PBE0@PBE run on γ-GaSe in R3m, no. 160, +2% (0001) biaxial strain, out-of-plane dimension fixed (remark: doubtful: the step to a band edge, which was taken from another method's bands, may not hold here) finished: calculated smallest direct gap = 1.371 eV [expt.: unstrained GaSe (R3m): band gap 2.1 eV (Photoluminescence)]
HSE06@PBE run on alpha-GeTe finished: calculated smallest direct gap = 0.750 eV
HSE06+D3(BJ) run on tetragonal AgBiCl6Rb2 in P4/mmm, no. 123 finished: calculated smallest direct gap = 0.554 eV
PBE+D3(BJ) run on Ba3SrH6N2Se12 in P-6 finished: calculated smallest direct gap = 0.367 eV
DFT (PBE) run on KLaTi2O6 in Amm2 finished: calculated smallest direct gap = 2.101 eV
r2SCAN+D3(BJ) run on monoclinic Nb2O10TaV in Pm, no. 6, uniaxial ε_[100] = +1.5%, ε⊥ = 0 finished: calculated smallest direct gap = 2.441 eV
DFT (PBE) run on LaLuAl2O6 in R32, +2.4% biaxial strain in the (0001) plane finished: calculated smallest direct gap = 4.711 eV
GW (G₀W₀@PBEsol) run on monoclinic AlB3N4 in Pm, no. 6, uniaxial [100] strain of -1% finished: calculated smallest direct gap = 4.822 eV